Computed values

At the PBE level, wurtzite AlN (remark: without LO-TO splitting) shows a highest phonon wavenumber at q = 0 (without LO–TO splitting) of 705 cm^-1. In experiments on AlN (F-43m), the highest zone-centre phonon is 646 cm⁻¹ (film, infrared spectroscopic ellipsometry).
According to HISS, anosovite-type Ta3N5 (r²SCAN-relaxed geometry) has a calculated minimum vertical gap between the valence and conduction bands of 3.07 eV.
At the vdW-DF2 level, C15 Ir2Sc [Fd-3m, No. 227] shows an a-axis length of 7.578 angstrom. In the lab, Ir2Sc (Fd-3m) shows a = 7.346 Å (C15 Cu2Mg type).
At the LAK level, cubic praseodymium ruthenium phosphide (PrRu4P12) [Im-3, No. 204] shows a C33 of 289 GPa, a C44 of 111 GPa and a C66 of 111 GPa.
At the PBE level, antifluorite Be2C shows a heat of formation of -0.22 eV per atom. In experiments on it, the formation enthalpy is -28 kcal/mol (cubic).
At the r2SCAN+U level, calcite-type FeCO3 (remark: in the listed cell's axes, as a mean over any domains of the calculated C2/c structure) shows a C11 of 229 GPa, a C12 of 116 GPa, a C13 of 81.5 GPa, a C33 of 144 GPa, a C44 of 39.3 GPa and a C66 of 56.8 GPa. Measurements on FeCO3 (R-3c) find a C11 of 229 GPa (by Brillouin spectroscopy), a C12 of 112 GPa (by Brillouin spectroscopy), a C13 of 75 GPa (by Brillouin spectroscopy), a C33 of 125 GPa (by Brillouin spectroscopy), a C44 of 41 GPa (by Brillouin spectroscopy) and a C66 of 59 GPa (give or take 3, by Brillouin spectroscopy).
At the r²SCAN level, B2 IrZr shows an a-axis length of 3.293 angstrom. In experiments on it, a = 3.318 Å (B2).
According to r2SCAN+D4, D8₈ Mn5Si3 has an a-axis length of 6.937 angstrom and a c of 4.804 angstrom. When it is measured, a = 6.912, c = 4.812 Å.
According to LDA, C14 Fe2Sc has a net magnetization of 0.62 Bohr magnetons per atom. In experiments on it, the net moment is 0.773 μB/atom (at 4 K, from magnetisation isotherms, on a powder).
At the rev-vdW-DF2 level, cubic Cu [Fm-3m, No. 225] shows a polycrystalline shear modulus G of 52.0 GPa, an E_iso of 140 GPa, a Poisson's ratio (polycrystalline average) of 0.343, a C11 of 185 GPa, a C12 of 130 GPa and a C13 of 130 GPa. As measured, Cu (Fm-3m) has a shear modulus of 48.3 GPa (fcc), a Young's modulus of 125 GPa (annealed), a Poisson's ratio of 0.35 (298 K), a C11 of 168.4 GPa (single crystal, 300 K) and a C12 of 125 GPa (single crystal, 0 K).
According to r2SCAN0, monoclinic potassium tungsten oxide (K2WO4) [C2/m, No. 12] has a calculated minimum vertical gap between the valence and conduction bands of 7.53 eV.
At the vdW-DF3-opt2 level, beta-Na2S2 [P63/mmc] shows an a-axis length of 4.444 angstrom and a c of 10.134 angstrom. As measured, it has a = 4.494, c = 10.228 Å (X-ray rotation and powder photographs).
According to PBE+U, BaMnO3 [P63mc] (remark: in its own antiferromagnetic order) has a net magnetization of 0.00 Bohr magnetons per atom.
At the HISS level, hexagonal iron molybdenum oxide (Fe2Mo3O8) [P63mc, No. 186] (structure optimized with r2SCAN+U) shows a calculated band gap of 2.95 eV. As measured, Fe2Mo3O8 (P63mc) has a band gap of 1.08 eV (300 K, ellipsometry).
At the r²SCAN level, Pd2ZrIn [Fm-3m] shows an a-axis length of 6.583 angstrom. Measurements on it find a = 6.536 Å (L2_1 Heusler, polycrystal, powder XRD).
At the RPBE level, orthorhombic GaTb4SbS9 [Aea2, No. 41] shows an a-axis length of 13.719 angstrom, a cell length b of 14.127 angstrom and a c of 14.480 angstrom. When it is measured, a = 13.53, b = 13.85, c = 14.05 Å (293 K, diffraction, on the paper's own axes).
According to LAK, rock-salt TiN has a vL of 10.2 km/s, a shear sound velocity of 6.08 km/s and a T_Debye of 938 K. Experiment gives it a longitudinal speed of sound of 9.4 km/s (Brillouin scattering), a transverse speed of sound of 5.72 km/s (Brillouin scattering) and a Debye temperature of 636 K (B1, calorimetric, computed per mole of metal atoms only, low-temperature specific heat).
At the r2SCAN0 level, rutile MgF2 (remark: of the electrons alone, at long wavelengths) shows a RI of 1.37 and an optical anisotropy Δn of 0.0116. When MgF2 (P42/mnm) is measured, the refractive index is 1.38 (tetragonal, anisotropic) and the size of the birefringence is 0.012 (single crystal, green light, optically positive).
According to RPBE, diamond-cubic Ge has a vL of 4.80 km/s, a shear sound velocity of 2.99 km/s and a T_Debye of 336 K. Experiment gives it a longitudinal speed of sound of 5.41 km/s, a transverse speed of sound of 3.18 km/s (298 K, quasi-isotropic) and a Debye temperature of 374 K (diamond, 300 K).
According to revPBE+D3, rock-salt HfN has a mean atomic volume of 11.4 Å3/atom. Experiment gives HfN (Fm-3m) a volume of 11.53 Å³/atom (diffraction).
At the BEEF-vdW level, Heusler Ni2VSn [Fm-3m] shows a spin magnetic moment of V of 1.36 μB.
At the B3LYP level, 1T-TiSe2 [P-3m1] (remark: it relaxed far from the starting structure) shows a mean atomic volume of 34.2 Å3/atom. In the lab, it shows a volume of 21.60 Å³/atom (diffraction).
At the r2SCAN0 level, tetragonal barium manganese phosphide (BaMn2P2) [I4/mmm, No. 139] shows a C33 of 91.3 GPa, a C44 of 21.2 GPa and a C66 of 39.1 GPa.
According to vdW-DF3-opt2, L21 GaTiNi2 has a mean atomic volume of 12.5 Å3/atom. As measured, it has a volume of 12.71 Å³/atom (diffraction).